Calculated properties

CaCu2Zn2 (I4/mmm), neutral Cu vacancy (6-fold site), 30-atom cell, from the pure elements
functional: DFT-PBEsol
formation enthalpy: 0.49 eV

D022 NbPd3 (I4/mmm), Ge substituting for Pd (site 1 of 2), 16.7% Ge
functional: PBEsol+SOC
density of states within about 0.4 eV of the Fermi energy: 0.631 states/eV per atom

CeNi2Ge2 (I4/mmm), Co substituting for Ni, 25% Co
functional: SCAN+rVV10
density of states within about 0.4 eV of the Fermi energy: 1.126 states/eV per atom
spin polarization near E_F: 46.40 %
net spin magnetization integrated over the cell: 2.831 μB
largest local spin magnetic moment μ_spin: 1.414 μB

vanadium monoboride (I41/amd, #141)
functional: DFT-PBEsol
density of states within about 0.4 eV of the Fermi energy: 0.353 states/eV per atom

1T-palladium diselenide (P-3m1, #164)
functional: r2SCAN+D3(BJ)
cell volume per atom: 19.7 A^3/atom
measured: PdSe2 (Pbca): volume 21.20 Å³/atom (diffraction)

indium niobate(110) slab (C2/m, #12), 11.1-Å-thick slab
functional: HISS
remark: doubtful: it includes the strain energy of another functional's geometry
surface formation energy: 0.78 J m⁻²

Ti3Sn (Pm-3m), Lu substituting for Ti, 1 in 24
functional: DFT-PBEsol
density of states within about 0.4 eV of the Fermi energy: 1.427 states/eV per atom

YFrO2 (P63/mmc, #194)
functional: DFT-PBEsol
cell volume per atom: 18.6 A^3/atom

Ti4HfS10 (P-3m1, #164), neutral V_{S} defect (site 5 of 5), supercell size: 45 atoms, reference: pure elements
functional: r2SCAN+D3(BJ)
formation enthalpy: 4.07 eV

Nb2CSb (R-3m, #166)
functional: r2SCAN+SOC
density of states within about 0.4 eV of the Fermi energy: 0.597 states/eV per atom

antifluorite magnesium germanide (Fm-3m, #225), Sn_{Mg} defect, substituted fraction x = 1/32
functional: r2SCAN+SOC
substitution energy: 1.86 eV

CoNiCu3 (R3m), (11-20) surface, 6.2 Å film
functional: HISS
remark: doubtful: it includes the strain energy of another functional's geometry
surface formation energy: 1.25 J m⁻²